DFT results

According to GGA-PBEsol, In$_{4}$O$_{3}$ (No. 139) has a ΔE$_{f}$ of -0.76 eV per atom.
At the HSE level, TaCu (Cmcm) shows a mean atomic volume of 15.0 A^3/atom.
At the HSE level, UPt$_{4}$B (No. 191) (remark: doubtful: it includes the strain energy of another functional's geometry) shows a ΔE$_{f}$ of -0.85 eV per atom.
At the SevenNet-0 (machine-learned potential) level, MgSc$_{2}$Fe (No. 123) (+2% equibiaxial strain in (001)) shows a strain energy of 4.688 meV/atom and an avg. in-plane stress (+ = tension) of 1.811 GPa.
At the CAM-B3LYP level, K$_{2}$NaNF$_{6}$ (No. 225) shows a theoretical lowest direct band-gap energy E$_{dir}$ of 7.352 eV.
At the r²SCAN+D3(BJ) level, dimorphite (As$_{4}$S$_{3}$) (-1% equibiaxial strain in (001)) shows a hole effective mass m$_{h}$* harmonically averaged over directions of 2.248 m0.
According to HSE, Cs2BaCd2S4 (C2/m) has a theoretical lowest direct band-gap energy E$_{dir}$ of 2.857 eV.
At the GGA-PBEsol level, Cs$_{2}$SiH$_{6}$ (No. 225) (ε = +2% along [001], all other strain components zero) shows an average electron effective mass of 0.43 m0.
According to DFT-LDA, rock-salt ScN (-0.75% equibiaxial strain in (110)) has a D(E) averaged from about 0.2 eV below to about 0.2 eV above E$_{F}$ of 0.035 states/eV per atom, a strain energy of 2.053 meV/atom and an avg. in-plane stress (+ = tension) of -3.989 GPa.
According to LAK, Cr4Sn (I4/m) (remark: doubtful: it includes the strain energy of another functional's geometry) has a ΔE$_{f}$ of 0.71 eV per atom.
According to GGA-PBEsol, Ni3Au2AgIn2 (Amm2) has a mean atomic volume of 15.2 A^3/atom.
According to HSE, SrMgZn2Ga2 (P-3m1) (remark: doubtful: it includes the strain energy of another functional's geometry) has a ΔE$_{f}$ of -0.30 eV per atom.
According to HSE, GaAsO$_{3}$ (No. 160) has a theoretical bandgap of 4.29 eV.
According to r²SCAN+D3(BJ), C7H4BrNO (P21) (at 1 GPa) has a mean atomic volume of 10.7 A^3/atom. In the lab, C7H4BrNO (P21) at ambient pressure shows a volume of 11.71 Å³/atom (100 K, diffraction).
According to GGA-PBEsol, Mo$_{3}$Hg (No. 223) has a D(E) averaged from about 0.2 eV below to about 0.2 eV above E$_{F}$ of 0.523 states/eV per atom, an isotropic shear modulus μ (Hill approximation) of 65.59 GPa, a Young's modulus (Voigt–Reuss–Hill average) of 180.6 GPa, an elastic stiffness coefficient c$_{11}$ of 400.5 GPa, an elastic stiffness coefficient c$_{12}$ of 165.7 GPa and an elastic stiffness coefficient c$_{44}$ of 43.49 GPa.
At the GGA-PBEsol level, LiCoFeO$_{3}$ (No. 5) (remark: doubtful: it relaxed to a cell whose proportions differ from the given one's by over 8%) shows a total magnetic moment per atom of 0.18 Bohr magnetons per atom.
According to HSE, a nanosheet of InBr$_{3}$ has a cell parameter a of 6.846 angstrom, a mean nearest-neighbor separation of 2.694 angstrom and a thickness excluding van der Waals radii of 3.098 angstrom.
According to GGA-PBEsol, Nb$_{6}$Fe$_{7}$ (No. 166) has a cell parameter a of 4.803 angstrom, a c lattice constant of 26.33 angstrom, a mass density of 8.982 g/cm^3, a mean nearest-neighbor separation of 2.530 angstrom, a shortest bond length from Nb to its first coordination sphere of 2.600 angstrom and a maximum distance from Nb to its first-shell neighbors of 3.069 angstrom.
At the SevenNet-0 (machine-learned potential) level, Mn$_{3}$Ir (No. 221) shows a mean atomic volume of 12.0 A^3/atom.
At the HSE level, VMoP2 (P3m1) shows a D(E) averaged from about 0.4 eV below to about 0.4 eV above E$_{F}$ of 0.393 states/eV per atom.
At the MACE-MPA-0 (machine-learned potential) level, V8Nb (I4/mmm) shows a mean atomic volume of 13.9 A^3/atom.
According to r²SCAN+rVV10, Mo4SeTe7 (P3m1) has a mean atomic volume of 25.1 A^3/atom.
According to optB88-vdW, AgCuCoSn (No. 47) (shear strain of +4.5% between the [010] and [100] directions) (remark: without LO-TO splitting) has an ω$_{max}$(Γ) of 223 cm^-1.
At the r²SCAN level, Fr$_{4}$NaAg$_{3}$S$_{4}$ (No. 12) (under 2 GPa) shows a maximum distance from Fr to its first-shell neighbors of 3.999 angstrom and a relative change in volume ΔV/V$_{0}$ of -9.436 %.